DFT-PBEsol gives SrPbHfTiO6 (Pmmm, no. 47) (+3% biaxial strain in the (001) plane) a lattice constant a of 4.152 Å, a b lattice parameter of 5.804 Å, a lattice constant c of 5.545 Å, a calculated density of 7.670 g/cc, an average nearest-neighbor distance of 2.152 Å and a d_min(Ti–first shell) of 1.953 Å. DFT-PBE gives a nanosheet of MoReS2Se2 (+1.5% biaxial strain in its plane) (remark: doubtful) an electron work function of 4.71 eV. optB88-vdW gives In2GaAlS5O (Cm, no. 8) (-3.6% uniaxial strain along [010], other dimensions held) an average electron effective mass of 0.19 m_e. LAK predicts that CuAlCr2Se6 (R3) has a mean density of states in a window of roughly ±0.2 eV centred on E_F of 0.437 states/eV per atom, a spin polarization near E_F of 48.02 % and a largest atomic spin magnetic moment of 2.990 μ_B. DFT-PBE predicts that KAgAlF5 (Pmmm, no. 47) has a computed direct gap E_g,dir of 3.292 eV. DFT-PBE predicts that hcp Rh (P63/mmc) has a mean density of states in a window of roughly ±0.2 eV centred on E_F of 1.726 states/eV per atom and a Fermi-surface average of v_F of 3.913 10⁵ m/s. DFT-PBE gives Cu2BiSbS4 (P21/m, no. 11) (+2.4% uniaxial strain along [010]) an average electron effective mass of 0.41 m_e. DFT-PBE predicts that B2 TiPd (Pm-3m, no. 221) has a lattice constant a of 3.174 Å, a calculated density of 8.013 g/cc and an average nearest-neighbor distance of 2.749 Å. When it is measured, a = 3.18 Å (diffraction). DFT-PBEsol gives anti-Ruddlesden-Popper Ca4Sb2O (I4/mmm) (+1.6% biaxial strain in the (001) plane) a min. optical phonon freq. at Γ (imag. as negative) of 80.07 cm-1. DFT-PBE predicts that SnPtS2Se2 (P3m1) (remark: doubtful: the gap is so narrow that the bands may be crossed or inverted) has a computed direct gap E_g,dir of 1.027 eV. DFT-PBE gives RuAg (P4/mmm, no. 123) a mean atomic volume of 15.8 Å3/atom. PET-OMat-S (machine-learned potential) gives ordered PdGe0.5Si0.5 (Pmn21, no. 31) a min. optical phonon freq. at Γ (imag. as negative) of 82.82 cm-1. PET-OMAD-S (machine-learned potential) predicts that anatase HfO2 (I41/amd, no. 141) has a mean atomic volume of 13.8 Å3/atom. As measured, HfO2 (P21/c) has a volume of 11.53 Å³/atom (diffraction). MACE-MPA-0 (machine-learned potential) gives ordered W0.5Mo0.5O3 (P4mm, no. 99) a min. optical phonon freq. at Γ (imag. as negative) of -108.8 cm-1. MACE-MPA-0 (machine-learned potential) predicts that ZrRuCo5Ge6 (Cmm2, no. 35) (-3% biaxial strain in the (010) plane) has an E_strain of 30.99 meV atom⁻¹ and a half-trace of the in-plane stress tensor (compression negative) of -12.95 GPa. DFT-PBE gives ZrNb4VN6 (P3m1, no. 156) (at 8 GPa) a computed energy band gap of 0.00 eV.